DFT results

Compound & Space group & System & experiment & Functional & Remark & Result \\
\hline
MgCoO$_2$ & #123 & - & - & r2SCAN meta-GGA & not the ground state; doubtful: the run may have ended in a false, metastable or unconverged electronic or spin state & lowest optical-branch frequency at the BZ center (negative for an imaginary mode) 203.7 1/cm \\
Bi2Te5 & C2/m & - & - & DFT-LDA & - & volume per atom 33.3 A^3/atom \\
HfMo$_3$C$_2$N$_2$ & #156 & - & - & RPA@r2SCAN & - & ΔH$_f$ -0.35 eV atom⁻¹ \\
C54 RuAl$_2$ & - & - & - & MACE-MPA-0 (machine-learned potential) & - & volume per atom 13.8 A^3/atom \\
ScIn$_3$AlN$_5$ & #160 & under uniaxial strain of +2% in the [1$\bar{1}$00] direction & - & r2SCAN meta-GGA & - & calculated minimum direct energy gap 0.766 eV \\
GaMoO4F & P4/nmm & at 12 GPa & - & HSE06 hybrid DFT & - & a-axis length 6.617 Å; c 3.827 Å; mass density 4.928 g/cm3; average nearest-neighbor distance 1.779 Å; smallest first-neighbour distance of molybdenum 1.735 Å; longest center-to-vertex distance in the Mo coordination polyhedron 1.735 Å \\
LiSrCuF$_6$ & #149 & under uniaxial strain of +2.25% in the [1$\bar{1}$00] direction & - & HSE06 hybrid DFT & without LO-TO splitting & maximum zone-center phonon frequency (no LO-TO splitting) 523 1/cm \\
RuAl$_5$ & #140 & - & - & r2SCAN meta-GGA & - & volume per atom 16.5 A^3/atom \\
PtSSe & #12 & (100) in-plane biaxial strain of -1.2% & - & r2SCAN+D3(BJ) & - & a-axis length 11.60 Å; cell parameter along the b axis 3.558 Å; c 6.171 Å; mass density 8.090 g/cm3; average nearest-neighbor distance 2.415 Å; smallest first-neighbour distance of selenium 2.492 Å \\
C15 LaIr$_2$ & - & - & - & vdW-DF-C09 & without LO-TO splitting & maximum zone-center phonon frequency (no LO-TO splitting) 209 1/cm \\
AlLaRu$_2$Ge$_2$ & #99 & - & - & r2SCAN+rVV10 & - & DOS within ~0.2 eV of E$_F$ 0.555 states/eV per atom \\
Ga7AlN8 & P3m1 & - & - & r2SCAN meta-GGA & - & volume per atom 11.3 A^3/atom \\
Cu2CdSnSSe3 & Cm & +1% uniaxial strain along [010] & - & HISS & - & calculated bandgap 1.32 eV \\
Ti$_2$Pt$_2$SnSi & #115 & - & - & PET-OMAD-S (machine-learned potential) & - & lowest optical-branch frequency at the BZ center (negative for an imaginary mode) 99.78 1/cm \\
Zn$_3$SSe$_2$ & #44 & - & - & r2SCAN meta-GGA & without LO-TO splitting & maximum zone-center phonon frequency (no LO-TO splitting) 306 1/cm \\
KScTe$_2$ & #194 & at the lattice parameters of RbScTe$_2$ & - & r2SCAN meta-GGA & without LO-TO splitting & maximum zone-center phonon frequency (no LO-TO splitting) 242 1/cm \\
BaIrNiAg & #160 & - & - & MACE-MPA-0 (machine-learned potential) & - & arithmetic mean of the Voigt and Reuss shear moduli 23.45 GPa; aggregate Young's modulus Y (VRH) 62.23 GPa; elastic stiffness coefficient c$_{11}$ 143.7 GPa; elastic stiffness coefficient c$_{12}$ 52.55 GPa; elastic stiffness coefficient c$_{13}$ 39.86 GPa; elastic stiffness coefficient c$_{33}$ 55.92 GPa \\
Ga4In2PSb5 & P3m1 & +1.2% biaxial strain in the (11-20) plane & - & r2SCAN meta-GGA & - & volume per atom 29.9 A^3/atom \\
LuWO$_4$ & #13 & at 5 GPa & - & BEEF-vdW & - & calculated bandgap 0.00 eV \\
BaN$_2$ & #15 & - & - & BLYP & - & DOS within ~0.2 eV of E$_F$ 0.546 states/eV per atom \\
PtSb$_2$ & #225 & - & PtSb2 (Pa-3): volume = 22.28 Å³/atom (diffraction) & DFT (PBEsol) & - & volume per atom 23.4 A^3/atom \\
NaGaSTe & Cc & - & - & PBEsol+D3(BJ) & - & volume per atom 25.7 A^3/atom \\
Cd$_3$ZnSTe$_3$ & #156 & - & - & DFT (PBEsol) & - & incompressibility 46 GPa \\
Y$_4$Al$_2$O & #139 & - & - & r2SCAN meta-GGA & - & volume per atom 24.1 A^3/atom \\
Ba$_4$Hf$_3$O$_{10}$ & #139 & shear strain of +1.5% between the [100] and [001] directions & - & PET-OMat-S (machine-learned potential) & - & lowest optical-branch frequency at the BZ center (negative for an imaginary mode) 52.08 1/cm \\
Hf$_2$InS & #160 & - & - & BLYP & - & DOS within ~0.2 eV of E$_F$ 0.539 states/eV per atom; avg. Fermi velocity v$_F$ 3.974 10⁵ m/s \\
V$_4$C$_2$As$_3$P & #6 & - & - & BEEF-vdW & doubtful: the cell and its end members may not have kept one structure & enthalpy of mixing ΔH$_{mix}$ from the R$\bar{3}$m end members V$_2$CAs$_2$ and V$_2$CP$_2$ 23.35 meV atom⁻¹ \\
Ti$_2$ZnGe & #139 & - & - & r2SCAN meta-GGA & - & resistivity ρ at 300 K 22.1 μΩ-cm \\
Hf2SSe2Te & P3m1 & - & - & r2SCAN+rVV10 & - & ΔH$_f$ -1.47 eV atom⁻¹ \\
PbSi3CGe3 & Pmm2 & +3.6% biaxial strain in the (100) plane, other dimensions held & - & r2SCAN meta-GGA & - & lowest optical-branch frequency at the BZ center (negative for an imaginary mode) 77.47 1/cm \\
Ga$_4$BAs$_3$Sb$_2$ & #160 & - & - & SG4 & - & volume per atom 23.0 A^3/atom \\
Ti$_4$MoWAl$_6$ & #12 & - & - & HSE12s+SOC & - & calculated bandgap 0.00 eV \\